{"formula": "tetragonal thallium monoselenide", "xc": "BLYP", "computed least direct gap [eV]": 0.90, "lab value": "smallest direct gap 0.99 eV (in the basal plane, polarised optical measurement)"}
{"formula": "hexagonal perovskite Ba5Nb4O15", "case": "at the r2SCAN geometry", "xc": "an optimally tuned hybrid with spin-orbit coupling", "computed least direct gap [eV]": 4.68, "lab value": "smallest direct gap 3.9 eV (powder, diffuse reflectance)"}
{"formula": "CsCl-type cesium iodide", "sg": "#221", "case": "structure relaxed with r2SCAN+rVV10", "xc": "an optimally tuned hybrid with spin-orbit coupling", "computed least direct gap [eV]": 6.27, "lab value": "band gap 6.2 eV"}
{"formula": "argutite (germania)", "xc": "DFT-r2SCAN", "computed least direct gap [eV]": 2.40, "lab value": "optical gap 5.35 eV (rutile, direct-allowed transition)"}
{"formula": "palladium iodate", "sg": "#61", "xc": "HSE06, corrected for spin-orbit coupling", "computed least direct gap [eV]": 3.18}
{"formula": "Tl6SeI4", "sg": "P4/mnc", "case": "on the r2SCAN+rVV10 structure", "xc": "DD-r2SCANH with spin-orbit coupling", "computed least direct gap [eV]": 2.05, "lab value": "optical gap 1.86 eV (at an unstated temperature)"}
{"formula": "CdGe2OS6Sr2", "sg": "#113", "case": "at the r2SCAN geometry", "xc": "DD-r2SCANH with spin-orbit coupling", "computed least direct gap [eV]": 4.47, "lab value": "band gap 3.62 eV (optical)"}
{"formula": "Ba2InSe5Sm", "sg": "#36", "case": "structure relaxed with r2SCAN+rVV10", "xc": "PBE0", "remark": "4f levels left out", "computed least direct gap [eV]": 2.62}
{"formula": "filled skutterudite CeFe4P12", "case": "at the r2SCAN geometry", "xc": "DD-RSH-CAM with spin-orbit coupling", "computed least direct gap [eV]": 1.28, "lab value": "band gap 0.13 eV (filled skutterudite, single crystal, fit to activated behaviour)"}
{"formula": "pyrope (Al2Mg3O12Si3)", "case": "at the r2SCAN geometry", "xc": "r2SCANh", "computed least direct gap [eV]": 7.00, "lab value": "band gap 8.7 eV (pyrope, 300 K, normal-incidence specular reflectance)"}
{"formula": "lithium fluoride", "xc": "RPBE", "computed least direct gap [eV]": 8.55, "lab value": "band gap 13.6 eV (NaCl structure)"}
{"formula": "BiNbO4", "sg": "Pnna", "xc": "PBE0", "computed least direct gap [eV]": 5.25, "lab value": "BiNbO4 (P-1): optical gap 3.36 eV (at an unstated temperature, by diffuse reflectance, on a polycrystal)"}
{"formula": "brannerite-type magnesium metavanadate", "sg": "#12", "xc": "r2SCAN0", "computed least direct gap [eV]": 5.44}
{"formula": "CsYCdSe3", "sg": "Cmcm", "case": "on the r2SCAN+rVV10 structure", "xc": "CAM-B3LYP", "computed least direct gap [eV]": 5.73, "lab value": "optical gap 2.54 eV (for light along the 11.1 Å axis, at an unstated temperature, by optical absorption, on a single crystal)"}
{"formula": "ilmenite sodium bismuthate", "sg": "#148", "xc": "vdW-DF3-opt2", "computed least direct gap [eV]": 1.25}
{"formula": "Sr2Nb2O7", "sg": "Cmc21", "xc": "r2SCAN+D4", "computed least direct gap [eV]": 3.41, "lab value": "band gap 4.1 eV ((110) layered perovskite)"}